DFT results

[r2SCAN + spin-orbit coupling] kesterite Cu2ZnSnSe4 (I-4), electron transport (remark: The undoped crystal's own electrons and holes change the coefficient by 10 μV/K or more up to 10¹⁸ per cm³ at 300 K, up to 10¹⁹ at 600 K and up to 10¹⁹ at 900 K, and the second set's often at heavier doping and lower temperature too. Those values hang on the gap, and on giving electrons and holes the same relaxation time. r2SCAN usually makes a gap too narrow. HSE06 gives these bands a gap of 0.75 eV): absolute Seebeck coefficient S(T = 600 K) at doping level N = 1e+18 cm⁻³ = -89 μV/K, absolute Seebeck coefficient S(T = 600 K) at doping level N = 1e+19 cm⁻³ = -122 μV/K, absolute Seebeck coefficient S(T = 600 K) at doping level N = 1e+20 cm⁻³ = -109 μV/K
[r²SCAN] orthorhombic Nd2SnS5 (Pbam), 300 K: frequency below which phonons contribute 50% of κL = 62 cm^-1, frequency below which phonons contribute 90% of κL = 140 cm^-1
[r2SCAN + spin-orbit coupling] monoclinic AgZn2GaSe4 (Pm) (remark: The undoped crystal's own electrons and holes change the coefficient by 10 μV/K or more up to 10¹⁹ per cm³ at 300 K, up to 10²⁰ at 600 K and up to 10²⁰ at 900 K, and the second set's often at heavier doping and lower temperature too. Those values, of which some even have their sign reversed, hang on the gap, and on giving electrons and holes the same relaxation time. r2SCAN usually makes a gap too narrow. HSE06 gives these bands a gap of 0.53 eV): S (undoped, 300 K) = -56 μV/K, S (undoped, 600 K) = -59 μV/K, S (undoped, 900 K) = -64 μV/K
[r²SCAN] inverse spinel Mg2SnO4 (Imma), 300 K: κ_lat (a axis) = 22 W m⁻¹ K⁻¹, κL along b = 29 W m⁻¹ K⁻¹, κph ∥ c = 21 W m⁻¹ K⁻¹
[r²SCAN] monoclinic KSH (P2_1/m): rms displacement of K along the a axis at 298 K = 0.177 Å, rms displacement of K along the b axis at 298 K = 0.181 Å, rms displacement of K along c at 298 K = 0.173 Å, rms displacement of H along the a axis at 298 K = 0.253 Å, rms displacement of H along the b axis at 298 K = 0.316 Å, rms displacement of H along c at 298 K = 0.275 Å
[r²SCAN] BaBi2O5 (Cmcm) (remark: has imaginary modes; may be too low, without LO-TO splitting): highest lattice vibrational frequency = 510 cm^-1
[r²SCAN] tetragonal GeO2 (I-42d): one-dimensional rms displacement of Ge atoms at 0 K = 0.040 Å, one-dimensional rms displacement of O atoms at 0 K = 0.063 Å
[r²SCAN] Sr-åkermanite (Sr2MgSi2O7) (P-42_1m) (remark: without LO-TO splitting): highest-frequency Γ mode without LO–TO splitting = 1008 cm^-1 [measured: highest zone-centre phonon 1006 cm⁻¹ (powder, FT-IR absorption in KBr discs)]
[r2SCAN+rVV10 and r2SCAN] antiperovskite Sr3SbN (Pm-3m): scattering efficiency of the most intense Raman band = 0 ×10⁻⁹ per cm per sr, total Raman scattering efficiency = 0 ×10⁻⁹ per cm per sr, mean ε∞ = 8.24
[r²SCAN] BaFe2OS2 (Pmmn): rms displacement of O along the a axis at 298 K = 0.109 Å, rms displacement of O along the b axis at 298 K = 0.092 Å, rms displacement of O along c at 298 K = 0.122 Å, rms displacement of S along the a axis at 298 K = 0.094 Å, rms displacement of S along the b axis at 298 K = 0.100 Å, rms displacement of S along c at 298 K = 0.100 Å
[r2SCAN+rVV10 and r2SCAN] monoclinic In3AsP2 (Cc): mean LO phonon frequency ωLO = 38 meV
[r²SCAN] SrInTaO5 (C2/c) (remark: has imaginary modes): most negative phonon frequency = -22 cm^-1, highest lattice vibrational frequency = 880 cm^-1